rhombohedral Bi2Se3 [R-3m]
functional: PBE+D3(BJ)
lattice constant a: 4.145 Å
lattice constant c: 28.42 Å
density: 7.714 g/cm³
mean distance to the nearest neighbour: 2.906 Å
measured: a = 4.15, c = 28.55 Å (X-ray diffraction), density 7500 kg/m³

CuAu-I ordered GaInAs2 [P-4m2], +0.5% biaxial strain in the (001) plane
functional: DFT-LDA
lowest optical phonon at the zone centre (negative if imaginary): 56.28 cm⁻¹

Ag3Sb [P-6m2], -2% biaxial strain in the (0001) plane
functional: LAK
remark: doubtful
density of states within about 0.2 eV of the Fermi level: 0.290 states/eV per atom
mean Fermi velocity: 10.92 10⁵ m/s

Li2PtSb [F-43m], on the lattice of Li2PtGa
functional: DFT (PBEsol)
mean distance to the nearest neighbour: 2.592 Å
mean distance from the Sb site to its 8 nearest neighbours: 2.592 Å

Sr2ZnMoO6 [Fm-3m], -2% biaxial strain in the (110) plane
functional: HSE06@PBE
calculated smallest direct gap: 4.119 eV

Co2PtNi [Cmmm]
functional: DFT (PBEsol)
density: 13.03 g/cm³
mean distance to the nearest neighbour: 2.529 Å
lattice constant a: 5.059 Å
lattice constant b: 7.259 Å
lattice constant c: 2.580 Å
mean distance from the Co site to its 12 nearest neighbours: 2.558 Å

MnSe [P63/mmc], +1% uniaxial strain along [0001], other dimensions held
functional: DFT (r2SCAN)
lowest optical phonon at the zone centre (negative if imaginary): 92.02 cm⁻¹

Ti2NF2Cl [Pmmm], -3% uniaxial strain along [010], other dimensions held
functional: DFT (PBE)
density of states within about 0.2 eV of the Fermi level: 0.450 states/eV per atom

GaAlAsSb [I212121]
functional: DFT-LDA
volume: 25.0 Å³/atom

InBN2 [R3m], at 4 GPa
functional: DFT (PBE)
change in volume: -2.416 %

B3P2As [I-4m2], +1% uniaxial strain along [100]
functional: DFT (PBEsol)
volume: 12.3 Å³/atom

orthorhombic tridymite (SiO2) [C2221], +1% uniaxial strain along [010]
functional: PET-OMat-S (machine-learned potential)
volume: 15.7 Å³/atom
measured: unstrained SiO2 (C2221): volume 15.08 Å³/atom (diffraction)

Sn4GePb7 [Cm]
functional: DFT-LDA
density of states within about 0.4 eV of the Fermi level: 0.263 states/eV per atom

Al2NP [P3m1]
functional: DFT (PBE)
shear modulus (Hill average): 51.37 GPa
Young's modulus (Hill average): 133.1 GPa
elastic constant C11: 165.6 GPa
elastic constant C12: 84.75 GPa
elastic constant C13: 62.37 GPa
elastic constant C33: 231.7 GPa

rhombohedral Ca3SiO5
functional: DFT (PBE)
lattice constant a: 7.172 Å
lattice constant c: 25.42 Å
density: 3.013 g/cm³
mean distance to the nearest neighbour: 1.969 Å
measured: a = 7.15, c = 25.56 Å (hatrurite), density 3.02 g/cm³ (hatrurite, X-ray density)

ordered Cd0.75Zn0.25Se [P3m1], +1.5% uniaxial strain along [11-20]
functional: hybrid DFT (HSE06)
calculated band gap: 1.68 eV

Zn3PBi [Pmm2]
functional: MACE-MPA-0 (machine-learned potential)
lowest optical phonon at the zone centre (negative if imaginary): 20.00 cm⁻¹

NiSi2 [I4/mcm], +0.8% biaxial strain in the (001) plane
functional: MACE-MPA-0 (machine-learned potential)
energy relative to the unstrained cell: 1.918 meV/atom
mean in-plane stress, positive in tension: 3.022 GPa

baddeleyite (ZrO2)
functional: SevenNet-l3i5 (machine-learned potential)
volume: 12.2 Å³/atom
measured: volume 11.88 Å³/atom (diffraction)

WO3 [P1], -0.75% biaxial strain in the (001) plane
functional: MACE-MPA-0 (machine-learned potential)
remark: doubtful
energy relative to the unstrained cell: 0.908 meV/atom
mean in-plane stress, positive in tension: -1.153 GPa

InAlPAs [Pmm2]
functional: HSE06@PBE
calculated band gap: 1.56 eV

NiCu3 [I4/mmm]
functional: DFT (PBEsol)
lattice constant a: 3.560 Å
lattice constant c: 6.973 Å
density: 9.367 g/cm³
mean distance to the nearest neighbour: 2.492 Å

LaZn2 [P6/mmm], at 3 GPa
functional: RPBE
density of states within about 0.2 eV of the Fermi level: 0.862 states/eV per atom
mean Fermi velocity: 3.953 10⁵ m/s

HfZr2TiO8 [C222], +2.4% biaxial strain in the (001) plane
functional: DFT (PBEsol)
longest distance from O to its first shell of neighbours: 2.190 Å
strain normal to the (001) plane: -2.970 %

Ta2O5 [Cmmm]
functional: DFT (PBEsol)
remark: doubtful
electron effective mass: 0.39 m_e

NaSrP [P-62m]
functional: DFT (PBE)
lowest optical phonon at the zone centre (negative if imaginary): 86.08 cm⁻¹

BiSbTe3, two-dimensional structure, +1.6% biaxial strain in its plane
functional: PBEsol+D3(BJ)
electron affinity: 4.44 eV

AgInAsCl [R3m]
functional: MACE-MPA-0 (machine-learned potential)
remark: without LO-TO splitting
highest zone-center phonon: 219 cm-1

Ba2SbTaO6 [P4/mmm]
functional: MACE-MPA-0 (machine-learned potential)
shear modulus (Hill average): 54.37 GPa
Young's modulus (Hill average): 140.2 GPa
elastic constant C11: 220.2 GPa
elastic constant C12: 62.05 GPa
elastic constant C13: 67.95 GPa
elastic constant C33: 167.4 GPa

cobalt pentlandite (Co9S8), -1.5% biaxial strain in the (110) plane
functional: DFT (r2SCAN)
volume: 13.2 Å³/atom
measured: unstrained Co9S8 (Fm-3m): volume 14.39 Å³/atom (diffraction)

Mg2Zn2S2SeTe [P1]
functional: HSE06@PBE
calculated band gap: 2.26 eV

RuNi2Cu2 [C2/m]
functional: DFT-LDA
calculated band gap: 0.00 eV